Relaxed structures from a DFT study of interstitial C in ZrO2 (P42/nmc)

They can include metastable forms and reference structures, such as a clean host or a free molecule. Learned potentials proposed many of the starting structures, and made any amorphous part.

A periodic cell (CO40Zr20, charge -2), relaxed in r2SCAN with forces of up to 0.24 eV/Å left:
61
Lattice="3.6008 7.2017 -5.2272 3.6008 7.2017 5.2272 7.2017 -3.6008 -5.2272" pbc="T T T"
O 9.924 2.647 -8.126
O 8.042 4.204 -7.27
Zr 6.115 4.451 -6.592
Zr 9.843 4.454 -6.404
O 9.946 2.566 -5.459
O 9.947 6.318 -5.477
O 6.421 2.742 -5.374
O 6.717 6.047 -5.391
O 8.15 0.724 -5.001
O 4.427 4.49 -4.994
O 8.168 8.043 -4.965
O 11.591 8.171 -4.933
O 8.534 4.403 -4.605
Zr 11.761 6.283 -4.052
Zr 8.186 2.508 -3.969
Zr 8.045 9.903 -4.023
Zr 7.928 -1.083 -3.882
Zr 4.674 2.808 -3.793
Zr 8.162 6.248 -3.792
Zr 4.537 6.289 -3.799
Zr 11.636 9.974 -3.811
O 2.757 3.096 -3.163
O 6.248 9.648 -3.131
O 6.155 -0.968 -2.806
O 6.466 2.773 -2.788
O 9.924 2.813 -2.805
O 6.303 6.384 -2.822
O 10.044 6.37 -2.819
O 9.747 9.922 -2.802
O 8.12 0.859 -2.382
O 4.51 1.005 -2.419
O 7.922 11.693 -2.364
O 4.626 4.544 -2.307
O 8.128 8.04 -2.343
O 4.409 8.081 -2.339
O 11.659 8.276 -2.307
O 8.147 4.834 -2.062
Zr 2.712 4.45 -1.415
Zr 10.117 4.61 -1.436
Zr 6.277 8.202 -1.411
Zr 9.894 8.135 -1.305
Zr 2.789 0.674 -1.177
Zr 6.319 0.918 -1.236
Zr 6.195 11.961 -1.181
Zr 6.381 4.585 -1.131
O 0.898 -0.331 -0.679
O 3.06 2.686 -0.543
O 6.006 10.001 -0.525
O 9.356 2.922 -0.279
O 6.251 2.704 -0.232
O 9.7 6.361 -0.195
O 6.289 6.482 -0.202
C 0.944 0.845 0.106
O 4.416 8.071 0.202
O 8.023 8.335 0.219
O 4.637 4.566 0.326
O 7.684 4.635 0.637
Zr 8.044 6.525 1.247
Zr 4.527 6.343 1.313
O 6.31 6.23 2.471
O 4.738 8.293 2.653

A periodic cell (CO40Zr20, charge -1, atomic moments summing to 0.6 μB), relaxed in r2SCAN with forces of up to 0.35 eV/Å left:
61
Lattice="3.6008 7.2017 -5.2272 3.6008 7.2017 5.2272 7.2017 -3.6008 -5.2272" pbc="T T T"
O 9.933 2.625 -8.125
O 8.057 4.218 -7.302
Zr 6.144 4.449 -6.595
Zr 9.85 4.465 -6.403
O 9.942 2.578 -5.463
O 9.942 6.322 -5.466
O 6.41 2.737 -5.382
O 6.691 6.096 -5.421
O 8.144 0.748 -5.002
O 4.442 4.504 -4.991
O 8.166 8.059 -4.986
O 11.604 8.164 -4.95
O 8.489 4.417 -4.643
Zr 8.184 2.54 -3.969
Zr 11.774 6.291 -4.029
Zr 8.057 9.893 -3.997
Zr 7.951 -0.998 -3.841
Zr 4.678 2.801 -3.818
Zr 8.162 6.263 -3.818
Zr 11.65 9.967 -3.82
Zr 4.565 6.245 -3.742
O 2.777 3.06 -3.133
O 6.249 9.659 -3.105
O 6.174 -0.951 -2.806
O 6.46 2.759 -2.787
O 9.929 2.815 -2.812
O 6.323 6.384 -2.815
O 10.028 6.363 -2.83
O 9.762 9.921 -2.803
O 8.134 0.84 -2.396
O 4.527 0.994 -2.425
O 8.128 8.057 -2.358
O 7.944 11.7 -2.361
O 4.623 4.537 -2.304
O 4.412 8.08 -2.318
O 11.662 8.243 -2.321
O 8.137 4.809 -2.102
Zr 10.088 4.623 -1.48
Zr 2.699 4.45 -1.402
Zr 6.28 8.198 -1.393
Zr 9.888 8.135 -1.311
Zr 2.862 0.699 -1.244
Zr 6.345 0.917 -1.227
Zr 6.205 11.951 -1.182
Zr 6.387 4.565 -1.138
O 0.856 -0.28 -0.582
O 2.943 2.642 -0.504
O 6.026 10.001 -0.501
O 9.357 2.925 -0.296
O 6.25 2.698 -0.221
O 9.689 6.354 -0.206
O 6.274 6.46 -0.204
C 0.893 0.853 0.137
O 4.419 8.079 0.228
O 8.018 8.317 0.215
O 4.59 4.536 0.308
O 7.687 4.622 0.612
Zr 8.055 6.502 1.231
Zr 4.529 6.322 1.294
O 6.309 6.243 2.461
O 4.736 8.298 2.698

A periodic cell (CO40Zr20, charge -2), relaxed in r2SCAN with forces of up to 0.36 eV/Å left:
61
Lattice="3.6008 7.2017 -5.2272 3.6008 7.2017 5.2272 7.2017 -3.6008 -5.2272" pbc="T T T"
O 9.918 2.804 -8.155
O 8.106 4.482 -7.582
Zr 6.285 4.522 -6.592
Zr 9.921 4.498 -6.6
O 6.23 6.31 -5.598
O 6.284 2.716 -5.509
O 9.939 2.701 -5.513
O 9.934 6.275 -5.502
O 13.557 9.908 -5.533
O 4.471 4.507 -4.951
O 8.073 4.513 -4.987
O 8.096 8.108 -4.995
O 8.053 0.934 -4.926
O 11.871 8.053 -4.907
Zr 4.484 2.676 -4.062
Zr 11.764 6.245 -3.981
Zr 8.12 -0.867 -3.913
Zr 7.964 2.74 -3.885
Zr 4.552 6.342 -3.945
Zr 8.204 6.286 -3.94
Zr 8.162 9.866 -3.88
Zr 11.713 9.866 -3.891
O 6.403 6.551 -3.049
O 6.313 -1.001 -2.939
O 2.713 2.697 -2.898
O 9.845 2.676 -2.888
O 10.011 6.336 -2.908
O 6.343 9.796 -2.941
C 6.232 2.685 -2.754
O 9.934 9.92 -2.818
O 8.149 4.651 -2.366
O 4.523 8.106 -2.357
O 8.22 8.129 -2.352
O 4.381 0.431 -2.324
O 8.12 0.71 -2.298
O 4.579 4.973 -2.289
O 11.782 8.182 -2.31
O 8.045 11.61 -2.342
O 5.084 2.674 -1.956
Zr 6.198 0.884 -1.359
Zr 6.366 8.033 -1.398
Zr 2.687 0.965 -1.28
Zr 9.922 4.495 -1.315
Zr 2.827 4.552 -1.349
Zr 9.997 8.111 -1.287
Zr 6.271 11.692 -1.29
Zr 6.337 4.358 -1.233
O 6.388 6.27 -0.366
O 2.681 2.755 -0.295
O 9.927 6.294 -0.309
O 6.35 9.843 -0.326
O 6.465 2.598 -0.073
O 0.92 0.948 0.226
O 8.157 4.443 0.23
O 4.545 8.058 0.236
O 8.123 8.06 0.249
O 4.539 4.448 0.253
Zr 8.063 6.245 1.271
Zr 4.422 6.272 1.277
O 6.215 6.016 2.188
O 4.536 8.023 2.834

A periodic cell (CO40Zr20, charge +1, atomic moments summing to 0.7 μB), relaxed in r2SCAN with forces of up to 0.27 eV/Å left:
61
Lattice="3.6008 7.2017 -5.2272 3.6008 7.2017 5.2272 7.2017 -3.6008 -5.2272" pbc="T T T"
O 9.973 2.809 -8.226
O 8.184 4.492 -7.671
Zr 9.975 4.452 -6.582
Zr 6.408 4.577 -6.576
O 9.733 2.668 -5.652
O 13.327 9.799 -5.613
O 6.29 2.761 -5.489
O 9.925 6.237 -5.476
O 6.189 6.364 -5.455
O 8.047 4.558 -5.07
O 8.15 8.071 -4.958
O 7.969 0.869 -4.919
O 4.44 4.457 -4.885
O 11.671 8.01 -4.9
C 7.02 -1.762 -4.77
Zr 8.047 2.756 -4.031
Zr 11.699 6.18 -3.955
Zr 11.762 9.862 -3.962
Zr 4.575 6.219 -3.884
Zr 8.155 6.284 -3.914
Zr 8.188 9.847 -3.936
Zr 4.499 2.594 -3.83
Zr 8.294 -0.635 -3.508
O 9.913 2.792 -3.118
O 9.934 6.163 -2.956
O 6.319 2.686 -2.861
O 2.652 2.733 -2.768
O 6.319 6.31 -2.83
O 9.908 9.933 -2.825
O 6.281 -0.613 -2.718
O 6.554 9.949 -2.648
O 8.032 4.466 -2.49
O 4.604 8.226 -2.411
O 4.476 1.105 -2.254
O 4.486 4.531 -2.308
O 8.178 8.001 -2.347
O 11.719 8.184 -2.318
O 8.162 11.93 -2.267
O 8.228 0.983 -2.232
Zr 9.865 4.221 -1.627
Zr 2.715 0.937 -1.318
Zr 6.317 4.445 -1.309
Zr 6.381 8.012 -1.287
Zr 9.956 8.203 -1.299
Zr 6.323 0.872 -1.23
Zr 2.679 4.4 -1.247
Zr 6.453 11.564 -1.145
O 9.939 6.094 -0.54
O 6.288 2.703 -0.207
O 6.305 6.25 -0.227
O 2.615 2.629 -0.083
O 6.348 9.761 -0.117
O 0.59 0.791 0.028
O 8.057 4.447 0.152
O 4.482 8.007 0.165
O 4.437 4.458 0.301
O 8.252 8.013 0.295
Zr 8.262 6.151 1.27
Zr 4.669 6.26 1.322
O 6.485 6.3 2.362
O 4.588 7.994 2.751

A periodic cell (CO40Zr20, charge +3, atomic moments summing to 0.7 μB), relaxed in r2SCAN with forces of up to 0.21 eV/Å left:
61
Lattice="3.6008 7.2017 -5.2272 3.6008 7.2017 5.2272 7.2017 -3.6008 -5.2272" pbc="T T T"
O 9.88 2.653 -8.039
O 8.088 4.54 -7.639
Zr 6.331 4.438 -6.518
Zr 9.875 4.551 -6.473
O 6.303 2.646 -5.473
O 9.917 2.689 -5.463
O 6.27 6.276 -5.522
O 9.929 6.339 -5.413
O 13.595 9.937 -5.435
O 8.076 8.108 -5.095
O 4.515 4.451 -5.037
O 8.093 4.501 -5.017
O 11.736 8.134 -4.964
O 8.114 0.902 -4.938
O 4.597 8.201 -4.64
Zr 4.518 2.623 -3.983
Zr 8.101 2.727 -3.926
Zr 4.489 6.175 -3.902
Zr 8.08 6.302 -3.92
Zr 11.72 6.342 -3.895
Zr 11.724 9.907 -3.909
Zr 8.189 9.82 -3.839
Zr 8.083 -0.72 -3.641
O 2.773 2.526 -2.901
O 6.296 2.71 -2.856
O 6.267 6.349 -2.896
O 6.358 9.936 -2.852
O 6.301 -0.939 -2.763
O 9.954 2.863 -2.837
O 9.866 6.193 -2.837
O 9.946 9.859 -2.819
O 4.722 0.839 -2.522
O 4.449 4.505 -2.457
O 7.962 4.512 -2.445
O 11.691 7.984 -2.352
O 8.121 8.075 -2.427
O 8.164 11.723 -2.449
O 8.167 0.976 -2.32
O 4.485 8.151 -2.137
Zr 3.059 0.702 -1.517
Zr 6.195 4.43 -1.356
Zr 9.612 4.467 -1.332
Zr 2.667 4.565 -1.347
Zr 9.89 8.021 -1.289
Zr 6.317 8.052 -1.286
Zr 6.414 11.699 -1.272
Zr 6.399 0.928 -1.229
C 1.23 1.801 -0.467
O 2.413 2.492 -0.379
O 6.141 6.194 -0.292
O 6.268 9.905 -0.271
O 6.287 2.698 -0.193
O 9.768 6.264 -0.192
O 4.29 4.297 0.145
O 8.066 4.446 0.176
O 8.018 8.046 0.177
O 4.473 8.072 0.561
Zr 4.464 6.13 1.191
Zr 8.163 6.249 1.268
O 6.277 6.444 2.291
O 4.53 8.463 3.562

A periodic cell (CO96Zr48, charge +1, atomic moments summing to 0.7 μB), relaxed in r2SCAN with forces of up to 0.11 eV/Å left:
145
Lattice="0 -7.2017 10.4544 7.2017 -10.8025 0 7.2017 10.8025 0" pbc="T T T"
O 4.427 0.897 0.21
O 8.059 4.491 0.245
O 4.39 -6.268 0.29
O 8.095 -6.219 0.313
O 4.487 -2.696 0.253
O 8.048 -2.685 0.264
O 11.788 -2.63 0.266
O 8.068 0.911 0.263
O 11.621 0.885 0.272
O 1.146 1.078 0.319
O 4.372 4.472 0.27
O 8.011 8.076 0.268
Zr 4.459 -4.485 1.318
Zr 11.699 -4.482 1.288
Zr 8.063 -4.432 1.34
Zr 0.868 -0.967 1.318
Zr 4.476 -0.89 1.275
Zr 8.066 -0.88 1.307
Zr 11.661 -0.866 1.335
Zr 4.503 2.673 1.317
Zr 8.073 2.705 1.3
Zr 11.624 2.713 1.292
Zr 8.073 6.272 1.282
Zr 7.97 -7.92 1.545
O 9.881 -8.035 2.341
O 9.88 -4.497 2.342
O 2.639 -4.436 2.332
O 6.263 -0.883 2.338
O 13.474 -0.864 2.345
O 2.679 -0.842 2.315
O 6.281 2.696 2.346
O 6.295 6.342 2.346
O 6.175 -8.025 2.449
O 6.266 -4.491 2.363
O 9.871 -0.913 2.353
O 9.843 2.706 2.354
O 8.041 -9.829 2.883
O 8.058 -6.283 2.945
O 4.431 -6.236 2.88
O 4.474 -2.679 2.871
O 8.073 -2.692 2.885
O 11.68 -2.704 2.886
O 0.877 -2.592 2.861
O 4.474 0.936 2.857
O 8.075 0.88 2.866
O 11.666 0.901 2.881
O 4.51 4.532 2.88
O 8.071 4.517 2.851
Zr 6.255 -9.914 3.943
Zr 2.65 -6.32 3.921
Zr 9.921 -6.289 3.933
Zr 2.685 -2.696 3.913
Zr 6.265 -2.695 3.915
Zr 9.88 -2.706 3.926
Zr 13.475 -2.707 3.913
Zr 2.658 0.904 3.895
Zr 6.277 0.888 3.911
Zr 9.861 0.884 3.924
Zr 6.296 4.512 3.922
Zr 6.2 -6.28 3.961
O 2.705 -4.502 4.93
O 2.682 -0.883 4.935
O 6.333 2.701 4.946
O 9.882 2.68 4.942
O 6.321 -11.716 4.962
O 6.303 -8.099 4.994
O 9.885 -8.098 4.952
O 6.27 -4.478 4.978
O 9.922 -4.496 4.974
O 13.497 -4.501 4.966
O 6.268 -0.909 4.953
O 9.925 -0.913 4.967
O 4.529 -9.928 5.481
O 8.101 -9.899 5.495
O 4.508 -6.316 5.465
O 8.098 -6.288 5.523
O 11.705 -6.311 5.494
O 0.919 -2.719 5.483
O 4.471 -2.696 5.486
O 8.107 -2.706 5.489
O 11.729 -2.71 5.506
O 8.098 0.845 5.467
O 4.501 0.903 5.467
O 8.11 4.503 5.465
Zr 8.117 -11.704 6.522
Zr 4.602 -8.129 6.503
Zr 8.139 -8.095 6.52
Zr 11.715 -8.12 6.516
Zr 0.959 -4.501 6.505
Zr 4.535 -4.495 6.51
Zr 8.136 -4.499 6.548
Zr 11.748 -4.503 6.542
Zr 4.541 -0.887 6.517
Zr 8.132 -0.919 6.539
Zr 11.743 -0.914 6.536
Zr 8.082 2.673 6.497
O 2.773 -8.145 7.514
O 2.727 -4.645 7.523
O 6.265 2.537 7.531
O 9.93 -11.764 7.558
O 6.332 -11.708 7.575
O 6.365 -8.169 7.583
O 9.936 -8.084 7.587
O 6.324 -4.5 7.577
O 9.945 -4.515 7.579
O 13.586 -4.537 7.599
O 6.324 -0.923 7.562
O 9.943 -0.947 7.575
O 0.883 -6.613 8.024
O 4.607 -6.376 8.023
O 8.139 -13.483 8.104
O 4.529 -9.931 8.093
O 8.15 -9.943 8.106
O 8.132 -6.296 8.122
O 11.776 -6.295 8.116
O 4.509 -2.743 8.092
O 8.13 -2.72 8.106
O 11.766 -2.745 8.128
O 4.489 0.84 8.106
O 8.137 0.873 8.097
Zr 2.799 -6.523 8.916
Zr 2.733 -9.957 9.114
Zr 6.329 -9.91 9.143
Zr 9.923 -9.842 9.134
Zr 9.958 -6.296 9.147
Zr 13.574 -6.183 9.122
Zr 6.335 -2.706 9.124
Zr 9.954 -2.705 9.144
Zr 2.747 -2.545 9.111
Zr 6.321 0.952 9.149
Zr 6.37 -13.514 9.182
Zr 6.359 -6.294 9.154
C 1.371 -4.999 9.898
O 2.651 -4.53 10.114
O 6.259 -11.715 10.187
O 9.941 -11.622 10.19
O 2.643 -8.168 10.151
O 6.278 -8.091 10.18
O 9.862 -8.098 10.201
O 13.66 -7.981 10.166
O 6.253 -4.499 10.196
O 9.879 -4.503 10.188
O 6.225 -0.926 10.165
O 9.849 -0.899 10.182
O 6.097 -15.278 10.294

A periodic cell (CO96Zr48, charge -2), relaxed in r2SCAN:
145
Lattice="0 -7.2017 10.4544 7.2017 -10.8025 0 7.2017 10.8025 0" pbc="T T T"
C 0.889 0.821 0.119
O 8.087 -6.443 0.244
O 4.415 -6.279 0.279
O 4.724 -2.77 0.345
O 8.088 -2.759 0.302
O 11.51 -2.762 0.321
O 4.708 0.929 0.331
O 8.086 0.906 0.29
O 4.564 4.525 0.28
O 8.086 4.581 0.255
O 8.082 8.128 0.265
O 11.393 0.94 0.369
Zr 8.103 -8.253 1.273
Zr 8.087 -4.606 1.272
Zr 4.5 -4.518 1.332
Zr 11.678 -4.512 1.325
Zr 4.549 -0.909 1.286
Zr 8.095 -0.925 1.276
Zr 11.638 -0.894 1.281
Zr 4.495 2.711 1.291
Zr 8.098 2.732 1.268
Zr 11.703 2.716 1.303
Zr 8.083 6.34 1.302
Zr 0.894 -0.924 1.418
O 6.299 -8.151 2.346
O 9.899 -8.16 2.346
O 6.305 -4.566 2.339
O 9.88 -4.555 2.34
O 2.69 -4.494 2.343
O 2.73 -0.964 2.325
O 13.456 -0.951 2.32
O 6.301 2.719 2.332
O 9.884 2.734 2.335
O 6.281 6.307 2.345
O 6.344 -0.918 2.372
O 9.845 -0.915 2.373
O 8.088 4.523 2.831
O 8.098 -9.96 2.937
O 4.501 -6.317 2.894
O 8.098 -6.327 2.885
O 8.091 -2.759 2.897
O 0.889 -2.71 2.909
O 4.517 -2.727 2.921
O 11.667 -2.728 2.913
O 4.508 0.869 2.903
O 8.098 0.939 2.881
O 11.688 0.88 2.917
O 4.48 4.481 2.897
Zr 6.276 -9.871 3.936
Zr 2.673 -6.301 3.887
Zr 6.308 -6.284 3.912
Zr 9.881 -6.283 3.916
Zr 2.709 -2.681 3.93
Zr 6.313 -2.677 3.928
Zr 9.871 -2.686 3.921
Zr 13.468 -2.682 3.925
Zr 2.725 0.934 3.936
Zr 6.312 0.914 3.905
Zr 9.882 0.903 3.914
Zr 6.308 4.513 3.891
O 6.269 -11.682 4.947
O 2.676 -4.496 4.94
O 13.506 -4.489 4.945
O 2.716 -0.876 4.949
O 6.303 2.714 4.935
O 9.881 2.712 4.939
O 6.282 -8.085 4.967
O 9.896 -8.083 4.965
O 6.291 -4.494 4.952
O 9.887 -4.497 4.955
O 6.288 -0.884 4.966
O 9.894 -0.892 4.964
O 8.088 4.514 5.375
O 4.484 -9.876 5.525
O 8.086 -9.879 5.524
O 4.482 -6.289 5.497
O 8.085 -6.293 5.504
O 11.702 -6.285 5.504
O 4.483 -2.688 5.513
O 8.086 -2.685 5.503
O 11.698 -2.689 5.515
O 0.896 -2.648 5.481
O 4.49 0.935 5.515
O 8.095 0.912 5.483
Zr 8.09 -11.68 6.541
Zr 0.902 -4.491 6.476
Zr 4.506 -4.496 6.537
Zr 8.089 -4.494 6.546
Zr 11.678 -4.494 6.545
Zr 4.484 -0.883 6.542
Zr 8.083 -0.882 6.543
Zr 11.694 -0.882 6.547
Zr 8.096 2.747 6.462
Zr 4.508 -8.073 6.551
Zr 8.089 -8.089 6.568
Zr 11.672 -8.073 6.552
O 2.671 -8.084 7.541
O 13.484 -4.458 7.543
O 2.714 -4.423 7.539
O 6.314 2.743 7.533
O 6.295 -11.667 7.559
O 9.884 -11.67 7.561
O 6.291 -8.092 7.578
O 9.888 -8.068 7.574
O 9.884 -4.452 7.561
O 6.292 -4.438 7.561
O 6.288 -0.856 7.566
O 9.886 -0.853 7.568
O 0.916 -6.151 7.861
O 8.088 -13.503 8.091
O 4.493 -9.904 8.136
O 8.093 -9.88 8.133
O 4.515 -6.273 8.102
O 8.083 -6.264 8.111
O 11.671 -6.263 8.12
O 4.5 -2.632 8.121
O 8.09 -2.635 8.104
O 11.681 -2.649 8.116
O 4.481 0.914 8.12
O 8.077 0.92 8.091
Zr 6.292 -13.567 9.134
Zr 2.666 -9.859 9.118
Zr 2.644 -6.354 9.104
Zr 13.577 -6.328 9.061
Zr 2.688 -2.763 9.125
Zr 6.284 0.961 9.141
Zr 9.883 -9.95 9.18
Zr 6.292 -9.949 9.184
Zr 6.288 -6.292 9.177
Zr 9.894 -6.287 9.178
Zr 6.293 -2.646 9.155
Zr 9.884 -2.643 9.156
O 0.892 -7.535 9.761
O 3.183 -8.142 10.107
O 12.985 -8.093 10.09
O 9.779 -4.438 10.144
O 6.075 -15.322 10.157
O 6.379 -11.79 10.163
O 9.82 -11.782 10.173
O 6.365 -8.116 10.171
O 9.807 -8.129 10.17
O 2.883 -4.508 10.159
O 6.375 -4.449 10.152
O 6.271 -0.825 10.181
O 9.913 -0.823 10.189

A periodic cell (CO96Zr48, charge -1, atomic moments summing to 0.6 μB), relaxed in r2SCAN:
145
Lattice="0 -7.2017 10.4544 7.2017 -10.8025 0 7.2017 10.8025 0" pbc="T T T"
C 0.796 0.855 0.17
O 8.054 -6.42 0.258
O 4.378 -6.258 0.274
O 4.652 -2.756 0.317
O 11.515 -2.768 0.304
O 8.055 -2.745 0.294
O 4.631 0.93 0.281
O 8.051 0.909 0.277
O 4.481 4.498 0.263
O 8.055 4.575 0.255
O 8.024 8.137 0.278
O 11.351 0.947 0.372
Zr 8.08 -4.568 1.276
Zr 4.491 -4.508 1.338
Zr 11.673 -4.522 1.316
Zr 4.552 -0.904 1.27
Zr 8.092 -0.915 1.279
Zr 11.638 -0.891 1.263
Zr 4.507 2.701 1.299
Zr 8.095 2.736 1.27
Zr 11.681 2.727 1.288
Zr 8.085 6.335 1.3
Zr 8.117 -8.151 1.358
Zr 0.957 -0.96 1.476
O 6.286 -8.157 2.331
O 6.301 -4.572 2.34
O 9.872 -4.559 2.34
O 13.473 -0.926 2.278
O 6.297 2.719 2.326
O 9.869 2.734 2.338
O 6.282 6.323 2.338
O 9.911 -8.126 2.362
O 2.681 -4.487 2.35
O 2.771 -0.951 2.374
O 6.327 -0.918 2.365
O 9.842 -0.921 2.366
O 8.083 4.525 2.838
O 8.091 -6.358 2.886
O 4.492 -6.317 2.889
O 8.087 -2.763 2.884
O 0.901 -2.683 2.92
O 4.521 -2.747 2.912
O 11.669 -2.718 2.895
O 4.509 0.897 2.881
O 8.092 0.929 2.874
O 11.683 0.874 2.908
O 4.49 4.499 2.885
O 8.111 -9.951 2.964
Zr 6.273 -9.884 3.929
Zr 2.671 -6.306 3.892
Zr 6.289 -6.282 3.92
Zr 9.893 -6.281 3.917
Zr 6.313 -2.675 3.924
Zr 9.873 -2.679 3.912
Zr 13.464 -2.692 3.919
Zr 6.309 0.915 3.905
Zr 9.882 0.9 3.905
Zr 6.301 4.515 3.897
Zr 2.728 -2.692 3.951
Zr 2.736 0.926 3.955
O 6.278 -11.692 4.934
O 13.505 -4.487 4.94
O 6.293 2.714 4.927
O 9.887 2.705 4.944
O 6.277 -8.091 4.958
O 9.895 -8.083 4.973
O 2.685 -4.504 4.956
O 6.286 -4.49 4.952
O 9.884 -4.491 4.951
O 2.708 -0.877 4.972
O 6.285 -0.883 4.962
O 9.886 -0.892 4.962
O 8.088 4.51 5.401
O 4.487 -9.887 5.512
O 8.085 -9.882 5.534
O 4.492 -6.291 5.493
O 8.083 -6.29 5.496
O 11.688 -6.283 5.488
O 0.904 -2.661 5.496
O 4.478 -2.682 5.505
O 8.08 -2.682 5.496
O 11.694 -2.688 5.495
O 4.482 0.928 5.499
O 8.085 0.914 5.486
Zr 8.081 -11.685 6.541
Zr 4.509 -8.091 6.531
Zr 11.66 -8.072 6.537
Zr 0.906 -4.493 6.491
Zr 4.51 -4.484 6.522
Zr 8.082 -4.492 6.536
Zr 11.655 -4.49 6.529
Zr 4.471 -0.878 6.549
Zr 8.068 -0.883 6.539
Zr 11.679 -0.89 6.539
Zr 8.093 2.732 6.47
Zr 8.088 -8.09 6.559
O 13.47 -4.481 7.527
O 6.303 2.773 7.514
O 6.279 -11.67 7.557
O 9.872 -11.691 7.574
O 2.672 -8.065 7.553
O 6.288 -8.088 7.571
O 9.882 -8.08 7.58
O 6.287 -4.454 7.564
O 2.728 -4.436 7.553
O 9.867 -4.434 7.557
O 6.277 -0.851 7.567
O 9.873 -0.84 7.568
O 0.932 -6.144 7.919
O 8.072 -13.521 8.104
O 4.478 -9.886 8.125
O 8.082 -9.889 8.134
O 4.512 -6.279 8.09
O 8.082 -6.265 8.103
O 11.636 -6.25 8.089
O 4.489 -2.646 8.114
O 8.071 -2.629 8.1
O 11.664 -2.649 8.1
O 4.465 0.905 8.094
O 8.061 0.95 8.108
Zr 13.524 -6.284 9
Zr 6.264 -13.55 9.13
Zr 2.66 -9.871 9.12
Zr 2.722 -6.34 9.07
Zr 2.675 -2.756 9.133
Zr 6.282 -2.649 9.145
Zr 9.868 -2.646 9.149
Zr 6.248 0.96 9.15
Zr 6.282 -9.943 9.17
Zr 9.874 -9.945 9.171
Zr 6.31 -6.287 9.172
Zr 9.882 -6.294 9.179
O 0.775 -7.47 9.886
O 12.894 -8.064 10.014
O 5.995 -15.309 10.12
O 9.754 -4.437 10.142
O 6.341 -11.774 10.168
O 9.792 -11.771 10.171
O 3.052 -8.125 10.151
O 6.32 -8.109 10.173
O 9.781 -8.131 10.172
O 2.753 -4.555 10.178
O 6.33 -4.453 10.158
O 6.229 -0.845 10.182
O 9.859 -0.823 10.19

A periodic cell (CO96Zr48, charge -2), relaxed in r2SCAN with forces of up to 0.11 eV/Å left:
145
Lattice="0 -7.2017 10.4544 7.2017 -10.8025 0 7.2017 10.8025 0" pbc="T T T"
O 4.551 -6.293 0.272
O 8.064 -6.294 0.269
O 4.499 -2.678 0.266
O 8.137 -2.699 0.268
O 11.727 -2.736 0.281
O 0.894 0.896 0.27
O 4.497 0.923 0.276
O 8.247 0.875 0.31
O 11.747 0.886 0.277
O 4.538 4.455 0.303
O 8.167 4.495 0.291
O 8.125 8.089 0.273
Zr 8.119 -8.101 1.286
Zr 4.508 -4.492 1.285
Zr 8.116 -4.501 1.29
Zr 11.731 -4.52 1.308
Zr 0.904 -0.911 1.288
Zr 4.516 -0.898 1.306
Zr 8.12 -0.907 1.302
Zr 11.717 -0.917 1.287
Zr 11.718 2.699 1.281
Zr 8.116 6.293 1.291
Zr 4.548 2.684 1.36
Zr 8.104 2.683 1.352
O 6.315 -8.099 2.325
O 9.917 -8.119 2.335
O 2.711 -4.503 2.317
O 6.318 -4.49 2.308
O 9.912 -4.518 2.335
O 2.709 -0.911 2.316
O 6.322 -0.903 2.345
O 9.921 -0.91 2.336
O 13.512 -0.915 2.331
O 9.952 2.696 2.353
O 6.32 6.281 2.35
O 6.307 2.69 2.453
O 8.105 -9.908 2.874
O 4.517 -6.283 2.873
O 8.116 -6.307 2.877
O 0.903 -2.706 2.878
O 4.513 -2.698 2.881
O 8.119 -2.711 2.888
O 11.712 -2.726 2.888
O 4.512 0.881 2.889
O 8.109 0.905 2.898
O 11.718 0.879 2.875
O 4.511 4.495 2.913
O 8.109 4.472 2.894
Zr 6.31 -9.91 3.909
Zr 2.72 -6.339 3.906
Zr 6.316 -6.318 3.901
Zr 9.907 -6.281 3.933
Zr 2.706 -2.691 3.907
Zr 6.323 -2.703 3.909
Zr 9.917 -2.723 3.926
Zr 13.516 -2.716 3.918
Zr 2.699 0.92 3.92
Zr 9.927 0.874 3.915
Zr 6.312 0.896 3.954
Zr 6.319 4.485 3.954
O 6.316 -11.711 4.933
O 6.27 -8.103 4.93
O 9.878 -8.081 4.947
O 2.672 -4.516 4.904
O 6.237 -4.51 4.909
O 2.672 -0.884 4.918
O 6.255 -0.923 4.946
O 9.881 -0.931 4.945
O 9.88 2.667 4.935
O 9.956 -4.504 4.959
O 13.523 -4.504 4.952
O 6.305 2.69 5.003
O 4.492 -9.952 5.472
O 8.085 -9.883 5.484
O 4.438 -6.342 5.482
O 8.069 -6.275 5.495
O 11.713 -6.304 5.52
O 0.907 -2.704 5.49
O 4.422 -2.688 5.508
O 8.065 -2.732 5.5
O 11.713 -2.707 5.504
O 4.479 0.934 5.488
O 8.073 0.87 5.495
O 8.097 4.484 5.507
Zr 4.44 -4.521 6.422
Zr 8.083 -11.687 6.501
Zr 4.485 -8.142 6.542
Zr 8.106 -8.073 6.542
Zr 0.876 -4.504 6.526
Zr 11.709 -0.912 6.535
Zr 8.075 2.668 6.53
Zr 11.705 -8.105 6.55
Zr 7.962 -4.503 6.625
Zr 11.646 -4.504 6.568
Zr 4.5 -0.882 6.554
Zr 8.103 -0.933 6.551
O 6.3 -11.751 7.548
O 9.837 -11.596 7.519
O 2.644 -8.278 7.506
O 6.32 -8.189 7.529
O 6.325 -0.747 7.518
O 9.909 -8.121 7.557
O 2.682 -4.5 7.553
O 9.836 -4.498 7.586
O 13.498 -4.512 7.553
O 9.923 -0.877 7.551
O 6.29 2.727 7.59
C 6.184 -4.497 7.692
O 8.116 -13.508 8.107
O 4.519 -9.934 8.105
O 8.087 -9.896 8.119
O 8.111 -6.413 8.135
O 0.917 -6.328 8.112
O 11.686 -6.273 8.125
O 11.691 -2.737 8.115
O 8.11 -2.577 8.136
O 4.494 0.926 8.119
O 8.091 0.891 8.139
O 4.425 -6.742 8.154
O 4.475 -2.233 8.201
O 5.054 -4.5 8.542
Zr 6.307 -13.495 9.14
Zr 2.701 -9.886 9.121
Zr 6.304 -9.859 9.139
Zr 9.889 -9.926 9.125
Zr 6.224 -6.262 9.137
Zr 13.498 -6.325 9.142
Zr 2.72 -2.699 9.118
Zr 6.295 0.844 9.144
Zr 2.699 -6.28 9.155
Zr 9.875 -6.312 9.165
Zr 6.268 -2.794 9.208
Zr 9.884 -2.7 9.152
O 6.313 -15.312 10.156
O 6.306 -11.678 10.151
O 9.899 -11.726 10.18
O 2.686 -8.09 10.165
O 6.332 -8.096 10.205
O 9.969 -8.132 10.168
O 13.518 -8.124 10.181
O 2.66 -4.485 10.181
O 9.964 -4.497 10.187
O 6.323 -0.917 10.205
O 9.939 -0.897 10.166
O 6.474 -4.549 10.409
